First-principles data

We ran GGA-PBEsol on rhombohedral Sb (-1.5% isotropic strain within the (101̄0) plane) and found that its lattice constant c is 10.90 Å, its density is 6.903 g/cm³, its mean distance to the nearest neighbour is 2.910 Å, its shortest distance from Sb to its first shell of neighbours is 2.910 Å, its longest distance from Sb to its first shell of neighbours is 3.270 Å and its strain normal to the (10-10) plane is 1.263 %. When unstrained Sb (R-3m) is measured, a = 4.308, c = 11.274 Å (301 K, X-ray diffraction). When unstrained Sb (α, R-3m) is measured, the density is 6684 kg/m³ (293 K).
When AlB2-type MgB₂ (ε_[112̄0] = -1%, uniaxial) is calculated with GGA-PBEsol, the lattice constant c is 3.509 Å, the density is 2.700 g/cm³, the mean distance to the nearest neighbour is 1.999 Å, the shortest distance from B to its first shell of neighbours is 1.758 Å, the longest distance from B to its first shell of neighbours is 1.763 Å and the mean transverse strain is 0.136 %. When unstrained MgB2 (P6/mmm) is measured, the density is 2.62 g/cm³ (theoretical (X-ray) density). When unstrained MgB2 (hexagonal, P6/mmm) is measured, a = 3.086, c = 3.524 Å.
We ran PBE+D3(BJ) on rhombohedral CdCl₂ (cadmium chloride) (space group R3̄m) (ε_[112̄0] = +2.4%, uniaxial) and found that its lattice constant c is 17.33 Å, its density is 4.026 g/cm³, its mean distance to the nearest neighbour is 2.636 Å, its shortest distance from Cd to its first shell of neighbours is 2.636 Å, its longest distance from Cd to its first shell of neighbours is 2.674 Å and its mean transverse strain is -0.799 %. When unstrained CdCl2 (C19, R-3m) is measured, a = 3.844, c = 17.489 Å. When unstrained CdCl2 (hexagonal, R-3m) is measured, the density is 4.05 g/cm³.
When 2H-SiC (+4.5% isotropic strain within the (101̄0) plane) is calculated with GGA-PBEsol, the lattice constant c is 5.274 Å, the density is 2.988 g/cm³, the mean distance to the nearest neighbour is 1.898 Å, the shortest distance from Si to its first shell of neighbours is 1.898 Å, the longest distance from Si to its first shell of neighbours is 1.973 Å and the strain normal to the (10-10) plane is -1.297 %. As measured, unstrained SiC (2H wurtzite, P63mc) has a = 3.079, c = 5.053 Å (single crystal, X-ray diffraction) and a density of 3.2 g/cm³ (single crystal, X-ray density, X-ray diffraction).
When rutile GeO2 (space group P42/mnm) (+4.5% biaxial strain in the (100) plane) is calculated with GGA-PBEsol, the lattice constant c is 3.016 Å, the density is 5.892 g/cm³, the mean distance to the nearest neighbour is 1.926 Å, the shortest distance from O to its first shell of neighbours is 1.926 Å, the longest distance from O to its first shell of neighbours is 1.934 Å and the strain normal to the (100) plane is -4.652 %. In the lab, unstrained GeO2 (P42/mnm) shows a = 4.395, c = 2.86 Å (X-ray diffraction). In the lab, unstrained GeO2 (tetragonal, P42/mnm) shows a density of 6.239 g/cm³ (298 K).
We ran GGA-PBEsol on hcp Zn (space group P6₃/mmc) (+4.5% isotropic strain within the (112̄0) plane) (remark: doubtful) and found that its lattice constant c is 5.117 Å, its longest distance from Zn to its first shell of neighbours is 3.038 Å and its strain normal to the (11-20) plane is -1.412 %. In the lab, unstrained Zn (hcp, P63/mmc) shows a = 2.66, c = 4.96 Å.
We ran GGA-PBEsol on tetragonal GaAl₃N₄ (gallium aluminum nitride) (space group I4̄2m) (-3% isotropic strain within the (100) plane) and found that its lattice constant c is 8.546 Å, its density is 4.136 g/cm³, its mean distance to the nearest neighbour is 1.882 Å, its shortest distance from N to its first shell of neighbours is 1.873 Å, its longest distance from N to its first shell of neighbours is 1.935 Å and its strain normal to the (100) plane is 3.081 %.
When w-BN (+2% isotropic strain within the (101̄0) plane) is calculated with GGA-PBEsol, the lattice constant c is 4.289 Å, the density is 3.379 g/cm³, the mean distance to the nearest neighbour is 1.561 Å, the shortest distance from B to its first shell of neighbours is 1.561 Å, the longest distance from B to its first shell of neighbours is 1.608 Å and the strain normal to the (10-10) plane is -0.409 %. In experiments on unstrained BN (wurtzite, P63mc), a = 2.553, c = 4.228 Å (XRD) and the density is 3.49 g/cm³ (calculated from X-ray data).